First-principles data

Crystal, Space group, System, Functional, Result, measured
Mg₅Y, R32, -, PBEsol, a 5.564 angstrom; c 16.42 angstrom; D_calc 2.381 g cm⁻³; mean NN distance 3.205 angstrom; minimum nearest-neighbour distance 3.197 angstrom, -
HfTeSe₄, P2/m, "ultrathin sheet, 1 layer", rVV10, calculated minimum direct band gap 1.049 eV, -
InAl₅P₂As₄, Pm, "substitutional Cd on the In site, 1 in 4", r²SCAN, a 6.960 angstrom; lattice parameter b 3.982 angstrom; c 9.896 angstrom; avg. dopant–NN distance (4 neighbors) 2.579 angstrom; ΔV/V (per-atom volumes) -0.169 %, -
zinc orthovanadate, Cmce, -, LDA+U, calculated maximum gap around the Fermi energy 2.894 eV; calculated gap between the highest occupied and lowest unoccupied levels 2.894 eV, "band gap = 2.96 eV (powder, UV-vis absorption edge with integrating sphere)"